[PBEsol] SrMg2O3(100) in Immm, film thickness 8.3 Å: conduction band minimum below the vacuum level = 2.26 eV
[r2SCAN] MgZrRhIn in F-43m: theoretical band gap Eg = 0.56 eV
[r2SCAN+D3(BJ)] SnO2(001) in Pnma, film thickness 16.9 Å: valence band maximum below the vacuum level = 8.42 eV [measured: SnO2 (rutile, P42/mnm): ionisation energy 8.5 eV]
[TM] angelellite (Fe4As2O11) in P-1 (remark: not the ground state): magnetic moment = 1.06 μB/atom
[HSE06] Ta8Pb in I4/mmm: volume per atom = 18.7 Å3/atom
[N12] PtAl4Si(10-10) in R-3m, film thickness 6.1 Å: DOS near EF (about ±0.2 eV) = 0.339 states/eV per atom
[r2SCAN+SOC] PtSi3P2 in P1, Ga substituting for Si (site 3 of 6), 1 in 24: theoretical largest Eg near the Fermi energy = 0.591 eV, theoretical ε(lowest unoccupied) − ε(highest occupied) = 0.000 eV
[PBEsol] LiNbO3-type ZnGeO3 in R3c, Fe substituting for Zn, 1 in 8 (remark: doubtful: the moment doesn't fit the electron count, so bands are partly filled on this k-mesh): theoretical largest Eg near the Fermi energy = 0.927 eV, theoretical ε(lowest unoccupied) − ε(highest occupied) = 0.000 eV
[HSE06] NaCuZrTe3(100) in Pnma, film thickness 22.1 Å: theoretical Eg^dir = 0.584 eV
[r2SCAN] LuScS2Br2, I substituting for Br (next to 2 Lu) in a sheet, 1 in 12 (remark: doubtful): conduction band minimum below the vacuum level = 4.44 eV
[HSE06] Ga2AlNP2 in Cm, In substituting for Ga (site 1 of 4), 1 in 12 (remark: doubtful: it includes the strain energy of another functional's geometry): substitutional energy = 0.32 eV
[MACE-MPA-0+D3(BJ) (machine-learned potential)] KAl2NbO6(001) in C2/c, film thickness 11.3 Å: surface energy γ = 1.13 J m-2
[PET-OMat-S (machine-learned potential)] 1T-PtSe2, substitutional vanadium impurity at the Pt site, substituted fraction x = 1/9 (remark: doubtful: it includes the strain energy of another functional's geometry): substitutional energy = -0.02 eV
[PBEsol] Sr2ZrSnO6(010) in P21/c, film thickness 8.7 Å: valence band maximum below the vacuum level = 5.96 eV
[r2SCAN] In3AlP3Sb in Cm: theoretical largest Eg near the Fermi energy = 0.736 eV, theoretical ε(lowest unoccupied) − ε(highest occupied) = 0.736 eV
[rVV10] AlB2N2P in P3m1: E_form = -0.49 eV atom⁻¹
[r2SCAN] Zr3NbN4(11-20) in R-3m, film thickness 8.0 Å: DOS near EF (about ±0.2 eV) = 0.523 states/eV per atom
[HSE06] Zr3GeO8 in I-42m, substitutional Mo impurity at the Zr site (8-fold site), substituted fraction x = 1/6: theoretical largest Eg near the Fermi energy = 2.746 eV, theoretical ε(lowest unoccupied) − ε(highest occupied) = 2.746 eV, total spin magnetic moment of the cell = 2 μB, largest atomic spin magnetic moment = 1.709 μB
[DD-r2SCANH] Mg2Sc3GaO8 in Cm, substitutional N impurity at the O site (site 5 of 8), substituted fraction x = 1/16 (remark: doubtful): theoretical largest Eg near the Fermi energy = 3.877 eV
[PBEsol] scheelite-type KTcO4(001), film thickness 6.3 Å: surface energy γ = 0.15 J m-2
[HSE06] Sr2MgAg in Fm-3m, La substituting for Sr, 1 in 16: DOS near EF (about ±0.4 eV) = 0.708 states/eV per atom
[r2SCAN+D3(BJ)] CdCl2-type CdBr2 in R-3m, sheet, 2 layers: theoretical band gap Eg = 3.72 eV [measured: bulk CdBr2 (R-3m): optical gap 4.96 eV (lowest exciton absorption band)]
[r2SCAN] pyrite-type PbO2 in Pa-3, (001) surface, 10.8 Å film: surface energy γ = 1.11 J m-2
[r2SCAN] NpB12 in Fm-3m, substitutional C impurity at the B site, 8.33% C doping: DOS near EF (about ±0.4 eV) = 0.286 states/eV per atom, spin polarization near the Fermi level = 44.72 %, total spin magnetic moment of the cell = 3.767 μB, largest atomic spin magnetic moment = 3.053 μB